DFT results

Crystal  Symmetry  System  Theory  Calculated lowest direct band-gap energy E_dir [eV]  experimental value
rock-salt AgCl(001)  -  10.9 Å film  PBE0@PBE  4.595  bulk AgCl (Fm-3m): smallest direct gap 5.15 eV
beta-Ga2Se3(010)  Cc  5.8 Å film  PBE0@PBE  3.300  bulk Ga2Se3 (β, Cc): band gap 1.98 eV (300 K, electrical)
WZ AlAs(10-10)  -  14.0 Å film  LDA  1.477  bulk AlAs (F-43m): smallest direct gap 3.02 eV
ZrSiC2  P3m1  -  LDA  0.680  -
Ga2AlAsSb2  Imm2  (100) surface, 4.3 Å film  HSE06@PBE  1.367  -
Sb2STe2  C2/m  sheet, 2 layers  PBE+D3(BJ)  0.367  -
BC8 C(001)  -  6.7 Å film, hydrogen-capped  HSE06@PBE  3.376  bulk C (diamond, Fd-3m): smallest direct gap 7.12 eV (single crystal, 133 K, reflectance)
M'-YTaO4(010)  -  16.3 Å film  PBE  4.275  bulk YTaO4 (C2/c): band gap 5.0 eV (transmittance)
GaN(11-20)  R-3m  9.4 Å film  LDA  0.539  bulk GaN (P63mc): band gap 3.44 eV (direct)
rhombohedral MoS2  -  two-dimensional (2D) nanosheet, 4 layers  non-SCC DFTB+LJ (tight binding)  2.198  -
Sr2ZnWO6  P21/c  (010) surface, 8.4 Å film  PBE0@PBE  4.895  -
ordered CdS0.5Se0.5(11-20)  R3m  4.3 Å film  HSE06  2.918  -